Relaxed structures from a DFT study of C on O's site in GeO2 (P42/mnm)

They can include metastable forms and reference structures, such as a clean host or a free molecule. Learned potentials proposed many of the starting structures, and made any amorphous part.

A periodic cell (CGe32O63, charge +2), relaxed in r2SCAN with forces of up to 0.47 eV/Å left:
96
Lattice="0 8.8233 -5.7402 8.8233 0 -5.7402 -8.8233 0 -5.7402" pbc="T T T"
O 1.007 8.257 -15.66
O 1.322 5.824 -14.384
O -1.344 7.479 -14.37
Ge -0.019 8.807 -14.189
O 0.864 3.511 -12.917
O -0.84 5.269 -12.923
Ge -2.203 6.621 -12.916
Ge 2.221 6.609 -12.916
O 0.862 7.93 -12.858
O -3.556 7.985 -12.922
O 5.301 7.966 -12.923
O 2.944 2.945 -11.458
O -1.306 3.038 -11.507
Ge -4.392 4.433 -11.494
Ge 0.012 4.423 -11.475
O 1.366 5.737 -11.489
O -3.058 5.766 -11.494
O -5.787 7.519 -11.507
O -1.341 7.484 -11.493
O 3.095 7.457 -11.491
Ge 4.435 8.816 -11.482
C 0.731 0.722 -10.597
Ge -2.204 2.284 -10.051
O 5.24 3.545 -10.066
O -3.538 3.575 -10.068
O 3.544 5.242 -10.066
O -5.25 5.287 -10.068
O -0.859 5.27 -10.05
Ge -6.541 6.622 -10.051
Ge -2.192 6.633 -10.069
Ge 2.229 6.603 -10.062
O -3.554 7.966 -10.05
O 0.887 7.962 -10.097
O 5.29 7.952 -10.05
Ge 2.114 2.115 -9.961
O 0.831 3.524 -10.04
Ge 6.566 6.567 -10.027
O -0.568 1 -9.925
O -5.713 3.111 -8.704
Ge 4.422 0.013 -8.606
O -3.001 1.324 -8.644
O 5.741 1.372 -8.635
O -1.368 3.105 -8.594
O 3.058 3.06 -8.611
O 7.459 3.095 -8.632
Ge -4.385 4.44 -8.631
Ge 0.012 4.422 -8.606
Ge 4.382 4.383 -8.624
O 1.372 5.741 -8.636
O 5.742 5.744 -8.592
O -3.071 5.754 -8.641
O -5.717 7.455 -8.593
O -1.348 7.477 -8.629
O 3.093 7.461 -8.632
Ge 4.418 8.819 -8.625
O 1.349 1.354 -8.407
O 0.891 7.938 -7.365
Ge -6.5 2.324 -7.305
O -5.315 0.864 -7.176
Ge -2.216 2.222 -7.176
Ge 6.588 2.241 -7.205
O -3.608 3.521 -7.184
O 5.259 3.551 -7.177
O -5.304 5.216 -7.184
O -0.859 5.302 -7.183
O 3.549 5.26 -7.177
Ge -2.251 6.573 -7.213
Ge 2.239 6.589 -7.205
O -0.896 0.863 -7.117
O 3.61 0.881 -7.149
Ge 2.246 2.247 -7.137
O 0.88 3.611 -7.148
Ge -0.188 8.637 -6.145
O -1.368 3.096 -5.75
O -3.087 5.738 -5.756
Ge -4.402 0.014 -5.734
Ge 0.01 0.011 -5.739
O 5.877 1.297 -5.725
O -3.088 1.368 -5.749
O 1.358 1.36 -5.728
O 3.09 3.091 -5.726
Ge -4.424 4.401 -5.746
Ge -0.008 4.437 -5.742
O 1.294 5.879 -5.724
O -1.393 7.431 -5.742
O -0.863 0.888 -4.357
O -5.3 0.832 -4.299
O 3.585 0.871 -4.314
Ge -2.222 2.231 -4.322
Ge 2.209 2.211 -4.339
O 0.87 3.587 -4.313
O -0.873 5.29 -4.311
Ge 0.015 0.016 -3.015
O 1.372 1.374 -2.88
Ge -0.006 4.42 -2.884
O -0.885 0.894 -1.623
